HSE06 predicts that Mn$_3$Sn (space group Fm$\bar{3}$m) (-4.5% uniaxial strain along [001]) (remark: not the ground state) has a density of states within about 0.2 eV of the Fermi level of 0.554 states/eV per atom, a spin polarisation near the Fermi level of -65.58 % and a largest spin moment on one atom of 4.315 μB. Measurements on unstrained Mn3Sn (hexagonal, AB-stacked breathing kagome, P63/mmc) find an ordered moment of 3 μB (for Mn, neutron diffraction).
HISS predicts that InV$_3$ (space group P4/mmm) has a volume of 15 Å³/atom.
rVV10 gives C2N2Te2Se (space group Pnma) (at 1 GPa) (remark: doubtful) a hole mass (harmonic mean over directions) of 0.600 m_e.
r2SCAN gives Co$_4$Rh$_3$Ru (space group Cm) (remark: doubtful) a volume of 13 Å³/atom.
optPBE-vdW predicts that As$_2$BiPt$_2$Sb (space group P2$_1$) has a formation energy of -0.4 eV/atom.
HSE06 predicts that Ni3AuSn2 (space group P6/mmm) has a computed band gap of 0.0 eV.
PBEsol gives Co$_2$NiPd$_6$ (space group Fmmm) (-1.5% biaxial strain in the (001) plane) a density of states within about 0.2 eV of the Fermi level of 1.032 states/eV per atom, a spin polarisation near the Fermi level of -65.98 %, a largest spin moment on one atom of 2.014 μB, an energy relative to the unstrained cell of 5.103 meV/atom and a mean in-plane stress, positive in tension of -4.230 GPa.
TPSS predicts that SeTa$_2$ (space group P4/nmm) has a density of states within about 0.2 eV of the Fermi level of 0.655 states/eV per atom.
SevenNet-l3i5 (machine-learned potential) predicts that RhSn (space group Pnma) (+2.4% biaxial strain in the (100) plane, other dimensions held) (remark: doubtful: it relaxed to a cell whose proportions differ from the given one's by over 8%) has an energy relative to the unstrained cell of 16.09 meV/atom and a mean in-plane stress, positive in tension of 5.352 GPa.
r2SCAN gives FeSi2 (space group I4/mmm) a magnetic moment of 0.6 μB/atom.
r2SCAN predicts that C$_6$H$_6$S$_6$ (space group P2$_1$/c) (at 4.5 GPa) has an electron effective mass of 1.36 m_e.
HSE06 predicts that BaGe2 (space group I4/mmm) has a density of states within about 0.2 eV of the Fermi level of 0.270 states/eV per atom and a mean Fermi velocity of 11.32 10⁵ m/s.